DFT results

When TiCoAg2Al2 in #38 (in the unit cell of TiCoPt2Al2) is calculated with GGA-PBEsol, the N(E) within ~0.2 eV of EF is 0.624 states/eV per atom.
When Ga2SSe2 in #156 (pressurized to 3 GPa) is calculated with revPBE+D3(BJ), the N(E) within ~0.2 eV of EF is 0.247 states/eV per atom.
We ran optB88-vdW on SiSe2 in P42/mnm and found that its N(E) within ~0.2 eV of EF is 0.181 states/eV per atom.
We ran GGA-PBE on BaCaVO4 in #107 (in the unit cell of SrCaVO4) and found that its N(E) within ~0.2 eV of EF is 0.312 states/eV per atom, its spin polarisation of the electronic states near the Fermi level is 81.48 % and its largest atomic spin magnetic moment is 0.722 μ_B.
When C54 TiGe2 in #70 ((001)-plane biaxial strain: -2.25%, cell clamped out of plane) is calculated with LDA, the N(E) within ~0.2 eV of EF is 0.369 states/eV per atom.
When RuIr in #12 is calculated with GGA-PBE, the N(E) within ~0.2 eV of EF is 0.911 states/eV per atom and the average band velocity magnitude at EF is 6.436 10⁵ m/s.
When Ru3Co5 in #25 (ε_biax = -1.5% in the (010) plane) is calculated with LDA, the N(E) within ~0.2 eV of EF is 1.450 states/eV per atom, the strain energy is 11.02 meV atom⁻¹ and the mean in-plane stress (negative in compression) is -10.79 GPa.
We ran rev-vdW-DF2 on CoNbSe4 in #187 ((0001)-plane biaxial strain: -1.5%, cell clamped out of plane) and found that its N(E) within ~0.2 eV of EF is 0.719 states/eV per atom, its strain energy is 5.751 meV atom⁻¹ and its mean in-plane stress (negative in compression) is -3.132 GPa.
When a two-dimensional (2D) nanosheet of ordered ZrSnS0.5Se3.5 is calculated with r²SCAN, the N(E) within ~0.2 eV of EF is 0.129 states/eV per atom.
When Ta2Si3C5 in #160 is calculated with r²SCAN, the N(E) within ~0.2 eV of EF is 0.422 states/eV per atom.
We ran LDA on InAgO in P4/mmm (on the lattice of InNaO) and found that its N(E) within ~0.2 eV of EF is 0.209 states/eV per atom and its average band velocity magnitude at EF is 5.766 10⁵ m/s.
We ran rSCAN on MoPt5 in #8 (ε_biax = +3% in the (001) plane) and found that its N(E) within ~0.2 eV of EF is 0.863 states/eV per atom.
When InGa2NAs2 in P3m1 is calculated with WC, the N(E) within ~0.2 eV of EF is 0.132 states/eV per atom.
We ran SCAN on La2Ni2I in #187 (ε_biax = -1.5% in the (11-20) plane) and found that its N(E) within ~0.2 eV of EF is 0.914 states/eV per atom.
As measured, NiAl (Pm-3m) has a shear modulus of 71.5 GPa (polycrystal, 295 K), a Young's modulus of 206 GPa (B2), a C11 of 212 GPa and a C12 of 135.4 GPa (single crystal). We ran PW91 on B2 NiAl and found that its N(E) within ~0.2 eV of EF is 0.419 states/eV per atom, its average band velocity magnitude at EF is 7.022 10⁵ m/s, its G_VRH is 70.74 GPa, its Hill-averaged Young's modulus is 185.0 GPa, its stiffness matrix element C11 is 205.3 GPa and its stiffness matrix element C12 is 137.2 GPa.
We ran GGA-PBEsol on PdPt2 in #164 (remark: doubtful) and found that its N(E) within ~0.2 eV of EF is 1.794 states/eV per atom.
When Mo2N in #166 (in the unit cell of Ti2N) is calculated with GGA-PBEsol, the N(E) within ~0.2 eV of EF is 0.625 states/eV per atom and the average band velocity magnitude at EF is 4.671 10⁵ m/s.
When Ta3Mo2 in #69 (in the unit cell of W3Mo2) is calculated with GGA-PBE, the N(E) within ~0.2 eV of EF is 0.737 states/eV per atom.
We ran r²SCAN on AgCo in #166 and found that its N(E) within ~0.2 eV of EF is 0.524 states/eV per atom, its average band velocity magnitude at EF is 5.419 10⁵ m/s, its spin polarisation of the electronic states near the Fermi level is -53.37 % and its largest atomic spin magnetic moment is 1.988 μ_B.
We ran vdW-DF-cx on Au3In2 in P-3m1 and found that its N(E) within ~0.2 eV of EF is 0.265 states/eV per atom.
When Ta2MoC3 in I4/mmm is calculated with optB88-vdW, the N(E) within ~0.2 eV of EF is 0.381 states/eV per atom.
When TaTiRe2 in #10 ((001)-plane biaxial strain: -1.5%, cell clamped out of plane) is calculated with GGA-PBEsol, the N(E) within ~0.2 eV of EF is 0.494 states/eV per atom, the strain energy is 14.39 meV atom⁻¹ and the mean in-plane stress (negative in compression) is -10.29 GPa.
We ran GFN1-xTB (tight binding) on ordered Ge0.875Si0.125 in #146 (applied [0001]–[1-100] shear of +1.5%) and found that its N(E) within ~0.2 eV of EF is 0.143 states/eV per atom, its strain energy is 0.615 meV atom⁻¹ and its stress in shear is 0.595 GPa.
When AuTlSe2 in #119 (in the unit cell of AgTlSe2) is calculated with r²SCAN, the N(E) within ~0.2 eV of EF is 0.641 states/eV per atom and the average band velocity magnitude at EF is 4.511 10⁵ m/s.